Simulation summary

| formula | symmetry | system | theory | result | measured |
|---|---|---|---|---|---|
| Ti4GeC2S | P-6m2 | - | HSE06 | D(E) averaged from about 0.2 eV below to about 0.2 eV above E_F 0.307 states/eV per atom | - |
| BaRuP | P4/nmm | cell parameters taken from SrRuP | HSE06 | D(E) averaged from about 0.2 eV below to about 0.2 eV above E_F 0.575 states/eV per atom | - |
| BaMgZnGa2 | I-4m2 | ε_[110] = +1%, uniaxial | HSE06 | D(E) averaged from about 0.2 eV below to about 0.2 eV above E_F 0.389 states/eV per atom; energy relative to the unstrained structure 0.424 meV/atom; uniaxial stress (tension positive) 0.572 GPa | - |
| LaIr3Cu2 | P6/mmm | - | r2SCAN+rVV10 | D(E) averaged from about 0.2 eV below to about 0.2 eV above E_F 0.724 states/eV per atom | - |
| CsCl-type AuMg | - | ε_biax = +0.75% in the (001) plane | HSE06 | D(E) averaged from about 0.2 eV below to about 0.2 eV above E_F 0.248 states/eV per atom; mean Fermi speed 15.39 10⁵ m/s | - |
| Sc6Sn2C | Fm-3m | - | HSE06 | D(E) averaged from about 0.2 eV below to about 0.2 eV above E_F 0.850 states/eV per atom | - |
| Au3In | Pm-3m | - | SG4 | D(E) averaged from about 0.2 eV below to about 0.2 eV above E_F 0.302 states/eV per atom; mean Fermi speed 12.26 10⁵ m/s | - |
| NiPt | R-3m | ε_biax = +2.25% in the (10-10) plane | r2SCAN | D(E) averaged from about 0.2 eV below to about 0.2 eV above E_F 0.586 states/eV per atom; mean Fermi speed 5.623 10⁵ m/s; electron spin polarization in an energy window around E_F -37.02 %; highest spin magnetic moment among all atomic sites 1.015 μ_B; energy relative to the unstrained structure 15.22 meV/atom; average in-plane stress (tensile positive) 7.761 GPa | unstrained Ni0.5Pt0.5 (alloy, Fm-3m): ordered moment = 0.28 μB (for Ni, magnetic diffuse neutron scattering) |
| La2InGe | Fm-3m | - | HSE06 | D(E) averaged from about 0.2 eV below to about 0.2 eV above E_F 0.638 states/eV per atom; mean Fermi speed 5.114 10⁵ m/s | - |
| Ca2Zn3 | P-3m1 | - | PBEsol | D(E) averaged from about 0.2 eV below to about 0.2 eV above E_F 0.659 states/eV per atom; direction-averaged Drude plasma frequency 5.008 eV; ab-plane unscreened plasma frequency 5.424 eV; bulk resistivity × MFP, directional mean 13.73 10⁻¹⁶ Ω m²; resistivity–mean free path product in the basal plane 12.65 10⁻¹⁶ Ω m²; c-axis resistivity scaling figure of merit (ρ_0λ) 16.58 10⁻¹⁶ Ω m² | - |
| Nb2Pt | I4/mcm | - | LDA | D(E) averaged from about 0.2 eV below to about 0.2 eV above E_F 0.982 states/eV per atom | - |
| Y2ZnIn | P4/mmm | +2.4% uniaxial deformation along [001], cell otherwise fixed | PBEsol+SOC | D(E) averaged from about 0.2 eV below to about 0.2 eV above E_F 0.765 states/eV per atom; mean Fermi speed 3.182 10⁵ m/s | - |